Calculated properties

Ga₂SeS (No. 160) / HSE06+D3(BJ) / calculated VBM–CBM gap 2.07 eV
MgNi2Al (P4/mmm) / HISS / calculated VBM–CBM gap 0.00 eV
IrIn (No. 221) / HSE06 / calculated VBM–CBM gap 0.00 eV
Ca₂TaNbO₇ (No. 8) / GW (G0W0 from HSE06) / calculated VBM–CBM gap 7.08 eV
SrCaNCl (P63mc) / evGW@r2SCAN / calculated VBM–CBM gap 3.98 eV
MgHgZn₂Te₄ (No. 156), biaxially strained by -3% in the (0001) plane / HSE06 / calculated VBM–CBM gap 1.26 eV
SnPbO₃ (No. 146) / B3LYP+SOC / calculated VBM–CBM gap 3.11 eV [experiment: SnPbO3 (Fd-3m): band gap = 2.8 eV (powder, UV-vis diffuse reflectance)]
Pb₃S₂Se (No. 15) / LDA (VWN) / calculated VBM–CBM gap 0.29 eV
Cd₃ZnTe₄ (No. 8) / LDA / calculated VBM–CBM gap 0.88 eV
HfIr₂Cu (No. 123) / HSE06 / calculated VBM–CBM gap 0.00 eV
zinc-blende CdTe (F-43m), +2% biaxial strain in the (111) plane, other dimensions held / r²SCAN / calculated VBM–CBM gap 0.97 eV [experiment: unstrained CdTe (F-43m): band gap = 1.45 eV (298 K)]
GaSb₄As₅ (No. 8) / HISS / calculated VBM–CBM gap 1.61 eV
HfMnCoGe (F-43m) / B3PW91 / calculated VBM–CBM gap 1.44 eV
NaKTe (No. 216) / WC / calculated VBM–CBM gap 1.99 eV
Mo₃W₃Pt₂ (No. 155) / OFR2 / calculated VBM–CBM gap 0.00 eV
AgAuN₄Te₂ (No. 2), -0.75% uniaxial deformation along [010] / HISS / calculated VBM–CBM gap 0.69 eV
Ge₃Si (No. 156), +2% biaxial (0001) strain at constant perpendicular cell length / N12-SX / calculated VBM–CBM gap 0.48 eV
NbVB8 (C2/m) / revTPSS / calculated VBM–CBM gap 0.00 eV
Cs₂SrZn₂SeS₃ (No. 8) / HSE06 / calculated VBM–CBM gap 3.31 eV
HfV₃S₃Se₅ (No. 156) / HLE17 (remark: doubtful) / calculated VBM–CBM gap 0.00 eV
SnGe5C2 (Cmm2) / HSE06 / calculated VBM–CBM gap 0.00 eV
Al₂AsSb (No. 160), +3% uniaxial deformation along [0001] / PBEsol / calculated VBM–CBM gap 0.34 eV
Cu₃InSb (No. 187) / r²SCAN / calculated VBM–CBM gap 0.00 eV
MgZn₂SeTe₂ (No. 156), under uniaxial strain of +3.6% in the [0001] direction, other dimensions fixed / r²SCAN / calculated VBM–CBM gap 0.91 eV
Rb₂AgBr₃Cl (No. 38) / HSE06 / calculated VBM–CBM gap 0.00 eV
CaMg₂Cu₂ (No. 139) / optB88-vdW / calculated VBM–CBM gap 0.00 eV
Sc₂PdCu (No. 123), at the lattice parameters of Sc₂PdAg / r2SCAN+rVV10 / calculated VBM–CBM gap 0.00 eV
Y₂In₂AlN₅ (No. 166), shear strain of +4.5% between the [0001] and [112̄0] directions / r²SCAN / calculated VBM–CBM gap 1.78 eV
BN (No. 187) / r2SCANh / calculated VBM–CBM gap 5.64 eV [experiment: optical gap = 6.04 eV (deep-UV cryogenic micro-photoluminescence of the exciton)]
YAsTe (P4/nmm) / vdW-DF2 / calculated VBM–CBM gap 0.00 eV
VNbP2 (P-3m1) / r²SCAN / calculated VBM–CBM gap 0.00 eV
Li₂CdTiO₄ (No. 82) / r²SCAN / calculated VBM–CBM gap 3.61 eV